trigonal CaPtF6 (space group P-31c)
functional: r²SCAN+rVV10
magnetic moment per atom: 0.00 μB per atom

ThRuIn (space group Pnma)
functional: r2SCAN
magnetic moment per atom: 0.00 μB per atom

hexagonal ErAcAl4 (space group P6/mmm)
functional: r2SCAN
atomic volume: 23.5 A^3/atom

−1 charge state of NV in diamond at a lattice strain of (+2, +2, −2)%
functional: VASP (PBE)
fine-structure parameter D: 2579 MHz
transverse anisotropy parameter E: 0.115 MHz
¹³C Fermi contact term at C1: 86.9 MHz
anisotropic hyperfine constant b of ¹³C at C1: 26.3 MHz

triclinic Fe3Si4O10Cl2 (space group P-1)
functional: r²SCAN+U+rVV10
calculated energy gap: 3.07 eV

tetragonal DyNiOsSi2 (space group I-4m2)
functional: r2SCAN
remark: 4f levels left out
calculated energy gap: 0.00 eV

CsTaNbS4 (space group Pm), (010) surface
functional: r2SCAN
vacuum work function: 0.81 eV

Ti3Nb2Sn3 (space group P63/mcm)
functional: LDA
atomic volume: 18.8 A^3/atom

LiAl3Ti2O9 (space group C2/m)
functional: HSE06
calculated Eg^dir: 4.11 eV

tetragonal La4Bi (space group I4/m), (100) surface
functional: r²SCAN+rVV10
remark: perhaps lowered by a distortion
surface energy γ: 0.83 J m⁻²

trigonal Cs2O (space group P-3m1)
functional: HSE06+D3
magnetic moment per atom: 0.00 μB per atom

trigonal KCo3O6 (space group P-31m)
functional: r²SCAN+U
magnetic moment per atom: 0.00 μB per atom

tetragonal LaNiGa3 (space group I4mm), (112) surface
functional: RPBE
final-state energy EFS for CH4 dissociation (adjacent fragments, RPBE): 0.45 eV

NiO/MgO/Ag(100) under 2% tensile strain
functional: VASP (PBE+U)
Φ: 3.82 eV
ordering energy (ΔE_ord): 40.3 meV
ideal work of separation: 0.371 J m⁻²

rhombohedral TlPd2Te3 (space group R-3m)
functional: r²SCAN+rVV10
magnetic moment per atom: 0.00 μB per atom

InAs incorporating 47% GaAs and 10^18.5 magnesium atoms per cm³, grown at 850 °C with anion share 0.6 under a hydrogen pressure of 10^−1 bar and subsequently heat-treated at 400 °C
functional: VASP (PBEsol with hybrid band edges)
log10 p (cm^-3): 18.49
log10 of the compensating charge concentration in cm⁻³: 16.53
base-10 logarithm of the equilibrium solubility in cm⁻³: 19.34
thermodynamic supersaturation: -0.273 eV

tetragonal NaSiBO4 (space group I-4)
functional: PBEsol
atomic volume: 10.8 A^3/atom
measured: NaSiBO4 (P63): volume = 10.25 Å³/atom (diffraction)

tetragonal RbLiMgO2 (space group I-4m2)
functional: r2SCAN
magnetic moment per atom: 0.00 μB per atom

tetragonal Ta2NbBi (space group P4/nmm)
functional: r²SCAN+rVV10
atomic volume: 21.1 A^3/atom

monoclinic Tm3Cu4Sn4 (space group C2/m), (20-1) surface
functional: RPBE
DFT-RPBE adsorption energy E_ads of N: -0.08 eV

GaAs incorporating 30% AlAs and 10^20.7 magnesium atoms per cm³, grown at 900 °C with anion share 0.75 under a hydrogen pressure of 10^−1 bar and subsequently heat-treated at 400 °C
functional: VASP (PBEsol with hybrid band edges)
log10 p (cm^-3): 19.05
acceptor level EA: 0.0315 eV
log10 of the compensating charge concentration in cm⁻³: 20.22
thermodynamic supersaturation: 0.374 eV

trigonal LaH2 (space group P3m1)
functional: r²SCAN+rVV10
atomic volume: 14.8 A^3/atom
measured: LaH2 (Fm-3m): volume = 15.09 Å³/atom (diffraction)

CsGaH2 (space group Pnma)
functional: r2SCAN
formation energy per atom: -0.31 eV per atom

CuI doped with lithium (10^15.1 cm⁻³) and cadmium (10^15 cm⁻³) at a growth temperature of 290 °C and an anion share of 0.85
functional: HSE (33% exact exchange) with PBEsol spin-orbit and vibrational edge shifts
acceptor level EA: 0.150 eV

CdI2-type GeI2 (space group P-3m1)
functional: HSE06+D3
magnetic moment per atom: 0.00 μB per atom

wurtzite-derived Mg2PN3
functional: r2SCAN
atomic volume: 10.9 A^3/atom
measured: volume = 10.87 Å³/atom (diffraction)

orthorhombic LaTeS (space group Cmce)
functional: r2SCAN
magnetic moment per atom: 0.00 μB per atom

hcp Ag (space group P63/mmc), (10-11) surface
functional: r2SCAN
vacuum work function: 4.23 eV
measured: Ag (Fm-3m): work function = 4.7 eV (clean surface)

AcPt2Sn2 (space group I4/mmm), (213) surface
functional: r2SCAN
surface energy γ: 0.95 J m⁻²

Li2MgO2 (space group I212121)
functional: r2SCAN
formation energy per atom: -2.26 eV per atom

pure-silica chabazite (SiO2) (space group R-3m), start: r²SCAN
functional: G₀W₀@r²SCAN
lowest direct Eg^QP (G0W0 from r2SCAN): 10.11 eV
minimum direct gap minus fundamental gap from G0W0 on top of r2SCAN: 0.00 eV
measured: SiO2 (P42/mnm): optical gap = 8.75 eV (single crystal, 290 K, optical absorption threshold)

rucklidgeite (PbBi2Te4) (space group R-3m)
functional: r²SCAN+rVV10
atomic volume: 34.6 A^3/atom